Compound; Space group; System; experiment; Functional; Remark; Result
Hf2Zr3O10; I4/mmm; +2.25% biaxial strain in the (001) plane; -; SevenNet-l3i5 (machine-learned potential); -; "E_strained − E_unstrained 20.29 meV atom⁻¹; average in-plane stress (tensile positive) 12.88 GPa"
Na2AgI3; P-3m1, no. 164; +1.6% (0001) biaxial strain; -; r2SCAN; -; volume 32.6 Å³/atom
ZrTiInN; P-6m2, no. 187; -2.25% equibiaxial strain in (0001), other strain components zero; -; PBE; -; "DOS near E_F (about ±0.2 eV) 0.453 states/eV per atom; E_strained − E_unstrained 16.70 meV atom⁻¹; average in-plane stress (tensile positive) -7.936 GPa"
HfIr3Rh3As4; Amm2, no. 38; -1% (100) biaxial strain; -; MACE-MPA-0 (machine-learned potential); -; "E_strained − E_unstrained 1.747 meV atom⁻¹; average in-plane stress (tensile positive) -1.798 GPa"
HgZnPI; Pmm2; +1% biaxial strain in the (001) plane; -; LDA; -; "hole effective mass (harmonic mean over directions) 0.363 m_0; E_strained − E_unstrained 1.360 meV atom⁻¹; average in-plane stress (tensile positive) 0.785 GPa"
Pd3Au3Al2; R-3m, no. 166; -; -; MACE-MPA-0 (machine-learned potential); -; "G_H 12.30 GPa; Young's modulus (Voigt–Reuss–Hill average) 35.50 GPa; C11 172.6 GPa; C12 140.0 GPa; C13 79.09 GPa; C33 96.96 GPa"
Ti2TaVO8; Pmm2, no. 25; -; -; rSCAN; -; magnetization M 0.16 Bohr magnetons per atom
LiCl; P63/mmc, no. 194; -; LiCl (Fm-3m): highest zone-centre phonon 201 cm⁻¹ (film, far-infrared transmission); RPBE+D3; without LO-TO splitting; highest optical phonon frequency at Γ 419 1/cm